Sr₃In₃Sn₂GeH₃ [R3, no. 146] / PET-OMAD-S+D3(BJ) (machine-learned potential) / formation energy: -0.47 eV per atom
Zn3CdO8 [R-3] / DFT-PBEsol / formation energy: -0.75 eV per atom
scheelite-type CaMoO4 [I41/a] / DFT (LDA) (remark: doubtful: it includes the strain energy of another functional's geometry) / formation energy: -2.76 eV per atom [observed: formation enthalpy = -1546 kJ/mol (298 K, Kubaschewski's thermochemical tables)]
In6AsSb5 [Amm2] / hybrid DFT (HSE06) (remark: doubtful: it includes the strain energy of another functional's geometry) / formation energy: -0.03 eV per atom
TiRhAs [P-62m, no. 189] / DFT-PBEsol / formation energy: -0.90 eV per atom
ordered PbSn₃Se₂.₅S₁.₅ [Cm, no. 8] / SOGGA (remark: doubtful: it includes the strain energy of another functional's geometry) / formation energy: -0.45 eV per atom
La₃CoGa₃Sn₂ [P-62m, no. 189] / PET-OMat-S (machine-learned potential) / formation energy: -0.60 eV per atom
ordered CaPb₂Te₀.₅Se₁.₅S [Pmm2, no. 25] / hybrid DFT (HSE06) / formation energy: -1.07 eV per atom
LaCoNiAs₂ [I-4m2, no. 119] / hybrid DFT (HSE06) (remark: doubtful: it includes the strain energy of another functional's geometry) / formation energy: -0.89 eV per atom
LaZnSi [I4₁md, no. 109] / DFT (r2SCAN) / formation energy: -0.71 eV per atom
SrTa₄O₁₁ [P6₃22, no. 182] / r2SCAN+D3(BJ) (remark: doubtful: it includes the strain energy of another functional's geometry) / formation energy: -3.23 eV per atom
U₄Co₃PtSn₂ [Amm2, no. 38] / DFT-PBEsol / formation energy: -0.22 eV per atom
cadmium oxide [Pm-3n, no. 223] / LAK (remark: doubtful: it includes the strain energy of another functional's geometry) / formation energy: -1.27 eV per atom [observed: CdO (monteponite, Fm-3m): formation enthalpy = -61.5 kcal/mol, or -1.33 eV/atom (298 K)]
Ir₂AuSi₂ [I4/mmm, no. 139] / DFT (r2SCAN) / formation energy: -0.51 eV per atom
TaTcIrAl [F-43m, no. 216] / rev-vdW-DF2 (remark: doubtful: it includes the strain energy of another functional's geometry) / formation energy: -0.71 eV per atom
niobium diboride [P6₃/mmc, no. 194] / MS-B86bl / formation energy: -0.65 eV per atom [observed: NbB2 (P6/mmm): formation enthalpy = -251.2 kJ/mol (298 K)]
Ti₇Fe₄Co₂ [C2/m, no. 12] / DFT-PBEsol / formation energy: -0.30 eV per atom
double perovskite MgLa₂PtO₆ / DFT-PBEsol / formation energy: -2.57 eV per atom
CaMnF₆ [Fm-3m, no. 225] / DFT (r2SCAN) / formation energy: -3.28 eV per atom
YPt2Cu2 [I4/mmm] / DFT-PBEsol / formation energy: -0.54 eV per atom
ordered RhAsTe₀.₂₅Se₀.₇₅ [R3, no. 146] / PET-OMAD-S (machine-learned potential) / formation energy: -0.56 eV per atom
Sc₂Co₃CuAu₃ [Cm, no. 8] / BEEF-vdW (remark: doubtful: it includes the strain energy of another functional's geometry) / formation energy: -0.33 eV per atom
ordered In₀.₅Ga₀.₅Al₂NP₂ [Cm, no. 8] / DFT-PBEsol / formation energy: -0.55 eV per atom
Ti₃Pt₄Bi₄ [I-42m, no. 121] / LAK (remark: doubtful: it includes the strain energy of another functional's geometry) / formation energy: -0.50 eV per atom